{"compound": "CaSrNaKCl6", "space_group": "R3, #146", "method": "MACE-MPA-0 (machine-learned potential)", "incompressibility [GPa]": 22}
{"compound": "La2Pd4Al3Si", "space_group": "P-4m2", "system": "+1.6% biaxial strain in the (100) plane", "method": "DFT-HSE06", "volume per atom [Å^3/atom]": 19.6}
{"compound": "RuZr2Ge2", "space_group": "P4/mbm, #127", "method": "vdW-DF2", "density of states within about 0.2 eV of the Fermi energy [states/eV per atom]": 0.332}
{"compound": "FeC4O4", "space_group": "Ibam, #72", "method": "rev-vdW-DF2", "volume per atom [Å^3/atom]": 14.0}
{"compound": "Mn3Nb2Ti", "space_group": "P4/mmm, #123", "system": "+1.2% strain applied along the [001] axis", "method": "DFT-r2SCAN", "volume per atom [Å^3/atom]": 14.0}
{"compound": "CdHgZn2Te4", "space_group": "Pm", "method": "SevenNet-l3i5+D3(BJ) (machine-learned potential)", "min. optical phonon freq. at Γ (imag. as negative) [cm^-1]": 17.16}
{"compound": "TlKBr2", "space_group": "R-3m, #166", "method": "N12", "Debye temperature derived from elastic moduli [K]": 126.4}
{"compound": "YGe2", "space_group": "I41/amd, #141", "method": "DFT-r2SCAN", "unit-cell parameter a [Å]": 3.968, "unit-cell parameter c [Å]": 16.49, "crystallographic density Dx [g/cc]": 5.991, "nearest-neighbor distance averaged over all atoms [Å]": 2.703, "d_min(Ge–first shell) [Å]": 2.510, "d_max from Ge to its first coordination shell [Å]": 2.584, "lab value": "a = 4.064, c = 13.669 Å (ThSi2 type, powder X-ray diffraction)"}
{"compound": "sodium zinc antimonide (NaZnSb)", "space_group": "P4/nmm, #129", "system": "+3% (001) biaxial strain", "method": "MACE-MPA-0 (machine-learned potential)", "volume per atom [Å^3/atom]": 26.3, "lab value": "unstrained NaZnSb (P4/nmm): volume 24.61 Å³/atom (diffraction)"}
{"compound": "silicon(IV) bromide (SiBr4)", "space_group": "C2/c, #15", "system": "at 8 GPa", "method": "HSE06+BSE", "ground-state direct-exciton binding energy [eV]": 0.959, "spectral position of the lowest-energy bright exciton [eV]": 4.682, "n(589 nm) with excitonic effects": 2.146}
{"compound": "MnCu4Si2S7", "space_group": "C2, #5", "method": "DFT-r2SCAN", "volume per atom [Å^3/atom]": 17.9}
{"compound": "Sn4Pt", "space_group": "P3121, #152", "method": "r2SCAN+rVV10", "density of states within about 0.4 eV of the Fermi energy [states/eV per atom]": 0.367}
{"compound": "Ag3BrI2", "space_group": "Imm2, #44", "method": "PET-OMat-S (machine-learned potential)", "formation energy per atom [eV/atom]": -0.41}
{"compound": "Zr2Ta2NbRu", "space_group": "C2/m", "method": "PET-OMat-S (machine-learned potential)", "remark": "without LO-TO splitting", "top zone-centre optical mode [cm^-1]": 277}
{"compound": "Si3CO8", "space_group": "C2, #5", "method": "DFT-PBEsol", "Debye temperature derived from elastic moduli [K]": 462.7}
{"compound": "OsN3O3Br", "space_group": "P63mc, #186", "method": "PET-MAD-S 1.6+D3(BJ) (machine-learned potential)", "stiffness matrix element C11 [GPa]": 22.54, "stiffness matrix element C12 [GPa]": 6.26, "stiffness matrix element C13 [GPa]": 2.58, "stiffness matrix element C33 [GPa]": 28.82, "stiffness matrix element C44 [GPa]": -13.22}
{"compound": "HgCd4STe4", "space_group": "R3m, #160", "method": "DFT-r2SCAN", "stiffness matrix element C13 [GPa]": 29.08, "stiffness matrix element C33 [GPa]": 71.25, "stiffness matrix element C44 [GPa]": 12.31, "Hill-averaged Poisson ratio": 0.350, "longitudinal sound velocity vl (polycrystalline) [km s⁻¹]": 3.215, "speed of sound (shear waves, polycrystal) [km s⁻¹]": 1.545}
{"compound": "Au3NiKC6N6", "space_group": "P312, #149", "method": "PBEsol+SOC", "largest single-site spin moment (m_max) [μ_B]": 1.557, "max. abs. orbital moment on a single atom [μ_B]": 0.107}
{"compound": "AsFCl2", "space_group": "Cm, #8", "system": "at 4 GPa", "method": "PBEsol+D3(BJ)", "conduction-band effective mass [mₑ]": 0.65}
{"compound": "AgZn5", "space_group": "I4/mcm", "method": "PET-MAD-S 1.6 (machine-learned potential)", "remark": "without LO-TO splitting", "top zone-centre optical mode [cm^-1]": 262}
{"compound": "antiperovskite tetramanganese nitride", "method": "DFT-r2SCAN", "density of states within about 0.2 eV of the Fermi energy [states/eV per atom]": 0.852, "spin polarisation near the Fermi level [%]": -63.84, "isotropic shear modulus μ (Hill approximation) [GPa]": 53.50, "Young's modulus E in the Hill approximation [GPa]": 138.6, "stiffness matrix element C11 [GPa]": 163.7, "stiffness matrix element C12 [GPa]": 87.46}
{"compound": "Ti2MnRh2AuGa2", "space_group": "P-4m2", "system": "on the lattice of Ti2MnRh2CuGa2", "method": "PET-OMat-S (machine-learned potential)", "stiffness matrix element C44 [GPa]": 112.7, "Hill-averaged Poisson ratio": 0.366, "longitudinal sound velocity vl (polycrystalline) [km s⁻¹]": 5.480, "speed of sound (shear waves, polycrystal) [km s⁻¹]": 2.517, "Debye temperature derived from elastic moduli [K]": 352.2}
{"compound": "CsIF", "space_group": "I4/mmm, #139", "method": "DFT (LDA)", "theoretical direct gap Eg,dir [eV]": 1.844}
{"compound": "Si3GeSn2", "space_group": "P3m1", "system": "-2% biaxial strain in the (0001) plane", "method": "DFT-PBEsol", "density of states within about 0.4 eV of the Fermi energy [states/eV per atom]": 0.191, "ΔE vs. the undeformed cell [meV per atom]": 9.562, "⟨σ∥⟩ (tension positive) [GPa]": -3.018}
{"compound": "Li8Hg", "space_group": "I4/mmm", "method": "r2SCAN-L", "formation energy per atom [eV/atom]": -0.12}
{"compound": "Ga2B2P3Sb", "space_group": "R3m", "system": "+1.5% biaxial strain in the (0001) plane", "method": "TASK", "theoretical direct gap Eg,dir [eV]": 0.738}
{"compound": "Cu3K2RbP2", "space_group": "R-3m, #166", "method": "PET-MAD-S 1.6 (machine-learned potential)", "remark": "without LO-TO splitting", "top zone-centre optical mode [cm^-1]": 357}
{"compound": "CuFeO2", "space_group": "P63/mmc", "system": "spins 90° spiral", "method": "WC", "largest single-site spin moment (m_max) [μ_B]": 1.036, "ΔE vs. the FM-start solution [meV per Fe atom]": 4.298, "lab value": "CuFeO2 (R-3m): ordered moment 4.4 μB (for Fe, by neutron diffraction)"}
{"compound": "GaMoZr4", "space_group": "P4/mcc, #124", "method": "DFT-r2SCAN", "volume per atom [Å^3/atom]": 20.7}
{"compound": "Fe3Pb4O8I", "space_group": "P4/mmm, #123", "system": "at 3 GPa", "method": "DFT-PBEsol", "net magnetic moment μ [μB/atom]": 0.70}
{"compound": "Zn2MgS2Se", "space_group": "I4mm, #107", "method": "DFT-PBEsol", "density of states within about 0.2 eV of the Fermi energy [states/eV per atom]": 0.091}
{"compound": "C14 Cr2Ti", "space_group": "P63/mmc, #194", "system": "(10-10)-plane biaxial strain: -2.25%, cell clamped out of plane", "method": "DFT-r2SCAN", "nearest-neighbor distance averaged over all atoms [Å]": 2.470, "d_min(Ti–first shell) [Å]": 2.720, "d_max from Ti to its first coordination shell [Å]": 2.947}